Computed values

KVBr2F4 (C2/m, no. 12); r2SCAN+rVV10; volume: 19.6 Å³ per atom
erbium molybdenum carbide (Er2Mo2C3) (C2/m, no. 12); DFT-r2SCAN; volume: 14.5 Å³ per atom; vs observed: volume 14.35 Å³/atom (diffraction)
MgAg9Ga2 (P4/mmm); DFT-r2SCAN; volume: 17.1 Å³ per atom
Nb6CuGa (Pm-3); DFT-r2SCAN; volume: 16.9 Å³ per atom
La-Ni-Ir compound La2Ni5Ir5 (Pmmm, no. 47); DFT-r2SCAN; volume: 15.8 Å³ per atom
lithium nickel tin oxide (Li2NiSnO4) (I-4m2, no. 119); r2SCAN+U; volume: 9.5 Å³ per atom
CH3NH3InI3 (Pm, no. 6); r2SCAN+rVV10; volume: 18.9 Å³ per atom
Sc-Ru-Rh compound Sc3RuRh2 (P4/mmm, no. 123); DFT-r2SCAN; volume: 16.4 Å³ per atom
Hf-Zr-Pd compound Hf2ZrPd2 (P4/mbm, no. 127); DFT-r2SCAN; volume: 19.4 Å³ per atom
Pb2TeS (R-3m); r2SCAN+rVV10; volume: 30.0 Å³ per atom
Ni-Rh-Pt-Al compound NiRhPtAl (I-4m2, no. 119); DFT-r2SCAN; volume: 13.3 Å³ per atom
NaMgSbS3 (P21/m, no. 11); r2SCAN+rVV10; volume: 20.8 Å³ per atom